Computed values

## ordered ScIn0.5Ga0.5O3 [R3], (0001)-plane biaxial strain: +1.5%
PW91 results
mean electron effective mass: 0.43 m_e

## ordered Sc0.4In0.2Al0.4N [R-3m], sheared by +3% between the [11-20] and [1-100] axes
PBE results
mean distance to the nearest neighbour: 2.142 Å
shortest distance from N to its first shell of neighbours: 2.076 Å
longest distance from N to its first shell of neighbours: 2.317 Å

## Bi1 Li2 O6 Sb1 [R3]
HSE06 results
calculated smallest direct gap: 3.325 eV

## Ga2 Rh1 Ru1 [P4/mmm]
PBEsol results
density of states within about 0.2 eV of the Fermi level: 0.352 states/eV per atom
mean Fermi velocity: 6.042 10⁵ m/s

## MgTe [F-43m]
CHGNet 0.3.0+D3(BJ) (machine-learned potential) results
remark: without LO-TO splitting
highest zone-center phonon frequency: 163 cm-1
measured: MgTe (phase not stated): zone-centre TO phonon 235 cm⁻¹ (300 K, Raman spectroscopy)

## Ti2IrPdSi4 [Pm], +3% biaxial strain in the (001) plane
r2SCAN results
volume: 14.8 Å³/atom

## ordered Sn0.4375Si0.5625 [R3m], under biaxial strain of -4.5% in the (0001) plane, other dimensions fixed
GFN1-xTB (tight binding) results
energy relative to the unstrained cell: 49.53 meV/atom
mean in-plane stress, positive in tension: -7.451 GPa

## ordered Si0.5Ge0.5 [P3m1], under biaxial strain of +3% in the (0001) plane, other dimensions fixed
Tersoff (force field) results
lowest optical phonon at the zone centre (negative if imaginary): 75.18 cm⁻¹

## WZrS4 [P-6m2]
GFN1-xTB (tight binding) results
remark: doubtful: it relaxed to a cell whose proportions differ from the given one's by over 8%
elastic constant C33: 78.62 GPa
elastic constant C44: 9.01 GPa

## alpha-trisilicon tetranitride, (0001)-plane biaxial strain: -2.25%
PBE results
mean in-plane stress, positive in tension: -10.91 GPa

## α-germanium(II) telluride, (0001)-plane biaxial strain: -2.4%
PBEsol results
lattice constant a: 4.063 Å
lattice constant c: 10.71 Å
density: 6.516 g/cm³
mean distance to the nearest neighbour: 2.799 Å
shortest distance from Ge to its first shell of neighbours: 2.799 Å
longest distance from Ge to its first shell of neighbours: 3.111 Å
measured: unstrained GeTe (R3m): density 6.2 g/cm³ (approximate); unstrained GeTe (rhombohedral, R3m): a = 4.156, c = 10.663 Å (hexagonal axes)

## Mo1 Se1 Te1 [P-6m2]
HSE06@PBE results
calculated smallest direct gap: 1.095 eV

## c-boron nitride
r2SCAN results
mean electronic relative permittivity: 4.458
measured: electronic permittivity 4.5 (cubic, 300 K)

## Cd2SeTe [P-4m2]
SevenNet-0 (machine-learned potential) results
shear modulus (Hill average): 9.79 GPa
Young's modulus (Hill average): 26.95 GPa
energy relative to the R3m structure: -5.42 meV/atom

## CdCl2-type nickel dichloride, under biaxial strain of +2% in the (0001) plane, other dimensions fixed
TASK results
largest spin moment on one atom: 1.642 μB
measured: unstrained NiCl2 (CdCl2 type, R-3m): ordered moment 2.11 μB (for Ni)

## VMoS2Te2 [P-6m2], on the lattice of WMoS2Te2
r²SCAN+rVV10 results
net magnetic moment: 0.19 μB/atom

## Mo1 P3 Ta1 W1 [P-6]
PBE results
calculated band gap: 0.00 eV

## alpha-moly disilicide [I4/mmm]
PBE results
volume: 13.6 Å³/atom
measured: volume 13.42 Å³/atom (diffraction)

## As1 I2 Pb1 Sc1 [P-6m2]
r²SCAN+rVV10 results
mean electron effective mass: 0.99 m_e

## CoMnV2O7 [C2], +3% uniaxial strain along [010]
rev-vdW-DF2 results
net magnetic moment: 0.70 μB/atom

## Co2 Ru1 Si6 [P-3m1]
MACE-MPA-0 (machine-learned potential) results
remark: without LO-TO splitting
highest zone-center phonon frequency: 355 cm-1

## F2 Li1, 2D form
PBE+U results
work function: 9.81 eV

## ordered Hf0.5Zr0.25Ti0.25O2 [P2/m]
WC results
mean electron effective mass: 1.44 m_e

## Br2 N2 Sr2 Ti1 [I4/mmm]
SevenNet-0 (machine-learned potential) results
remark: doubtful: it relaxed to a cell whose proportions differ from the given one's by over 8%; without LO-TO splitting
highest zone-center phonon frequency: 420 cm-1

## K1 O6 Y1 Zr2 [P4/mmm]
PBEsol results
calculated band gap: 2.66 eV

## Co2 H6 Sn1 Zr1 [Amm2], non-spin-polarized
optB86b-vdW results
density of states within about 0.2 eV of the Fermi level: 0.489 states/eV per atom

## ordered Mg0.5Zn0.5Se [P63mc]
PBE results
remark: without LO-TO splitting
highest zone-center phonon frequency: 318 cm-1

## N2 O1 Ta1 Ti1 [Fmmm]
MACE-MPA-0 (machine-learned potential) results
formation energy: -1.36 eV/atom

## C5 Pb9 Si2 [Pm]
vdW-DF-cx results
remark: doubtful: it includes the strain energy of another functional's geometry
formation energy: 0.79 eV/atom

## O5 Si1 W1 [I4mm]
PBE results
remark: doubtful
hole mass (harmonic mean over directions): 1.436 m_e

## BiOBr [Pnma]
r²SCAN+D4 results
hole mass (harmonic mean over directions): 1.056 m_e

## tetragonal WSi2 [I4/mmm], -2% biaxial strain in the (001) plane
revTPSS results
density of states within about 0.2 eV of the Fermi level: 0.095 states/eV per atom